First-principles data

1. SrBi₂O₆ in P3̄1m, no. 162, geometry: r2SCAN: TASK theoretical E_g (direct) 2.53 eV
2. LiGaO2 in Pna21: HSEsol theoretical band gap 5.11 eV; vs measured: band gap = 5.6 eV (orthorhombic)
3. PbCu2O2 in C2/c: revPBE+D3 volume per atom 14.6 Å³ per atom; vs measured: volume = 15.08 Å³/atom (diffraction)
4. Gd3Ga5O12 in Ia-3d: LDA a-axis lattice constant 12.220 angstrom; vs measured: a = 12.384 Å (garnet, single crystal)